When Ti$_{3}$Ge in Pm-3n, No. 223 is calculated with DFT (PBEsol), the theoretical bandgap is 0.00 eV. When TiNbMoCu in Pmmm, No. 47 (m/n superlattice, m = 2, n = 2) is calculated with DFT-LDA, the theoretical bandgap is 0.00 eV. When an isolated sheet of boron monoselenide (bilayer, parallel stacking, Se over Se) is calculated with mBEEF, the theoretical bandgap is 2.99 eV. We ran DFT (PBEsol) on Y$_{2}$InGaC$_{2}$O$_{2}$ in P3m1, No. 156 (m/n superlattice, m = 2, n = 2) and found that its theoretical bandgap is 1.28 eV. We ran DFT (r2SCAN) on AgAuZnGeTe4 in I-4 (1 + 1 superlattice) and found that its theoretical bandgap is 0.00 eV. When Ca$_{2}$Ni$_{3}$CuSiGe in P3m1, No. 156 (m/n superlattice, m = 2, n = 2) is calculated with hybrid DFT (HSE06), the theoretical bandgap is 0.00 eV. When Hf$_{2}$Ru$_{2}$SiGe in P-6m2, No. 187 (m/n superlattice, m = 2, n = 2) is calculated with hybrid DFT (HSE06), the theoretical bandgap is 0.00 eV. We ran HISS on Yb$_{2}$PdPtSb$_{2}$ in P-4m2, No. 115 (m/n superlattice, m = 1, n = 1) and found that its theoretical bandgap is 0.00 eV. We ran PBEsol+D3 on Ba$_{2}$CaMgCd$_{2}$Sb$_{2}$As$_{2}$ in Cm, No. 8 and found that its theoretical bandgap is 0.29 eV. When MnAsTe2 in R-3m (1 + 1 superlattice) is calculated with r2SCAN+SOC, the theoretical bandgap is 0.00 eV. We ran DFT (r2SCAN) on Sc$_{4}$ZrTiO$_{2}$ in P-6m2, No. 187 (m/n superlattice, m = 1, n = 1) and found that its theoretical bandgap is 0.00 eV. We ran PBEsol+DMFT on VFeNi$_{2}$ in P4/mmm, No. 123 and found that its theoretical bandgap is 0.00 eV. We ran hybrid DFT (HSE06) on Ni$_{2}$GaSiGe$_{2}$ in P1, No. 1 and found that its theoretical bandgap is 0.00 eV. When MnNi$_{5}$ in Amm2, No. 38 is calculated with DFT-LDA, the theoretical bandgap is 0.00 eV. When FeReAu$_{2}$Ga$_{4}$ in Pmm2, No. 25 (m/n superlattice, m = 1, n = 1) is calculated with hybrid DFT (HSE06), the theoretical bandgap is 0.00 eV. When In$_{2}$SbAs in Cm, No. 8 is calculated with DFT (PBEsol), the theoretical bandgap is 0.00 eV. Measurements on InAs0.50Sb0.50 (alloy, zinc blende, F-43m) find a band gap of 0.11 eV (film, 5 K, magneto-infrared transmission).